Pr2ScSi2 (111) (P4/mbm) | r2SCAN | work function 3.59 eV
ThRh4B4 (P4_2/nmc) | PBEsol | bulk modulus 259 GPa
NiGeAs (Pmn2_1) | r2SCAN | bulk modulus 122 GPa
Ba2Sc2O5 (Pbam) | r²SCAN+rVV10 | density 5.30 g/cm³ | energy above competing phases 21 meV/atom | cohesive energy 6.50 eV/atom
Ce2Co15Ga2 (11-20) (R-3m) | r2SCAN | surface energy 1.86 J/m²
La2Zr2O7 (Fd-3m) | HSE06 | volume 14.2 Å³ per atom; vs measured: volume = 14.35 Å³/atom (diffraction)
Bi2In2Te5 (P-3m1) | rev-vdW-DF2 | magnetic moment 0.00 μB per atom
Cu2GaBS4 (I-4) | TASK | calculated excess of the least direct gap over the band gap in TASK 0.11 eV